tetragonal Y2FeAl4Ge2 (No. 139); r²SCAN; maximum magnetic moment on an individual atom 1.18 μB; magnetization 0.00 T; magnitude of the spin polarisation of the Fermi-level density of states 0.00 %; energy gain of the FM state over the most stable alternative spin configuration -48 meV per magnetic atom
monoclinic Ba7Sr8CrO16 (20-3) (No. 12); r²SCAN; surface formation energy 0.62 J m-2
tetragonal Ti2Rh (No. 139); r²SCAN; enthalpy of formation -0.67 eV/atom
matlockite (PbClF); r2SCAN+rVV10; computed smallest valence-to-conduction band separation at the same k-point 3.89 eV; vs observed: band gap = 5.2 eV (single crystal, reflection spectroscopy)
triclinic Zr13Zn2 (010) (No. 2); r²SCAN; surface formation energy 1.82 J m-2
Sc4HfN5 (Immm), (105) surface; DFT-LDA; surface formation energy 1.62 J m-2
Heusler Co2ZrSn (110) (No. 225); r²SCAN; r²SCAN adsorption energy of F -1.823 eV
Cu2NiTeO6 (I212121), (111) surface; r2SCAN+U (remark: may be polar); surface formation energy 1.03 J m-2
orthorhombic InAlN2 (No. 33); HSE; computed smallest valence-to-conduction band separation at the same k-point 2.81 eV; vs observed: Al0.5In0.5N (alloy, wurtzite, P63mc): optical gap = 2.56 eV (film, sputtered on sapphire, degenerate n-type 10^20-10^21 cm-3, Burstein-Moss shifted)
CaZn2F6 (Pbcn), (311) surface; r²SCAN; surface formation energy 0.57 J m-2
orthorhombic Pr3NSe3 (No. 62); r2SCAN+rVV10; D_calc 6.18 g cm⁻³; energy above the convex hull of competing phases -7 meV atom⁻¹
defect stannite ZnGa2Se4 (I-42m); a fit to the RPA's screening (on r2SCAN's bands); inverse screening length 1.21 Å⁻¹
monoclinic Sr3AlGe2 (401) (No. 12); r²SCAN; surface formation energy 0.63 J m-2
triclinic Pb27PdTi2O33 (No. 1); HSE; computed E_gap 2.36 eV
orthorhombic La4GeTe3 (No. 65); r²SCAN; shear modulus G 31 GPa; modulus of elasticity 78 GPa
Fe5Ga2Si (C2/m); r²SCAN; enthalpy of formation -0.06 eV/atom